Simulation summary

[PBEsol] Ti2Co3Ni2Al3 (P4mm, No. 99), at 4 GPa: change in volume = -2.018 %
[GW (G0W0 from r2SCAN)] 4H-ZnS (P63mc, No. 186), +1% (11-20) biaxial strain, out-of-plane dimension fixed: computed smallest direct gap = 3.400 eV, median energy of the optical transitions = 7.598 eV [expt.: unstrained ZnS (4H, P63mc): band gap 3.85 eV]
[PET-OMAD-S (machine-learned potential)] LaYNi2Ge4 (Amm2), +1.5% biaxial strain in the (001) plane, other dimensions held: energy relative to the unstrained cell = 4.862 meV/atom, mean in-plane stress, positive in tension = 2.828 GPa
[MS-B86bl] Na2LiMnH6 (P-3m1, No. 164): volume = 11.7 Å³/atom
[HSE06] UReB3 (P63/mmc, No. 194), +0.8% uniaxial strain parallel to [11-20] (remark: doubtful: the average over energy may be far from the value at the Fermi level itself, and can even change the other way): density of states within about 0.2 eV of the Fermi level = 0.314 states/eV per atom
[r2SCAN] CuFeCoSnGe (Pmma, No. 51), ++−− spin pattern: magnetic moment = 0.00 μB/atom
[MS2] Mg3YLu2Pd2Au (Amm2, No. 38): density of states within about 0.2 eV of the Fermi level = 0.756 states/eV per atom
[SevenNet-0 (machine-learned potential)] Y2OsNiGe4 (Amm2, No. 38) (remark: doubtful: it relaxed to a cell whose proportions differ from the given one's by over 8%): formation energy = -0.62 eV/atom
[PBEsol] M-type GdTaO4 (C2/c): magnetic moment = 1.17 μB/atom [expt.: saturation moment per atom 1.147 μB (powder, saturating magnetisation at 2 K and 9 T)]
[HSE06] UNi2Sn (Fm-3m): computed band gap = 0.00 eV
[PBEsol] NaCdCO3F (P-6m2, No. 187) (remark: without LO-TO splitting): highest zone-center phonon = 1441 cm-1
[r2SCANh] ordered HfPtS1.5Se2.5 (P3m1, No. 156): computed smallest direct gap = 1.770 eV
[rVV10] Pb3GeSe4 (Pm, No. 6), ordered, space group P1: computed band gap = 0.26 eV
[r2SCAN+SOC] Pt2GeSi2 (P63/mmc, No. 194): density of states within about 0.2 eV of the Fermi level = 0.287 states/eV per atom
[r2SCAN+rVV10] PdS6Br2 (P-1, No. 2): volume = 23.6 Å³/atom
[r2SCAN] LiNi5 (P-62m) (remark: doubtful: it includes the strain energy of another functional's geometry): formation energy = 0.07 eV/atom